r2SCAN+rVV10 run on rhombohedral ordered AcTe0.5Se0.5 (R-3m) finished: volume = 34.1 Å³/atom
hybrid DFT (HSE06) run on monoclinic MoO6Sm2 finished: volume = 13.5 Å³/atom
DFT (r2SCAN) run on double perovskite La2LiO6Ru finished: volume = 12.3 Å³/atom; vs measured: volume = 12.20 Å³/atom (diffraction)
DFT (r2SCAN) run on orthorhombic intermetallic TiWNi6 (Pmm2) finished: volume = 11.5 Å³/atom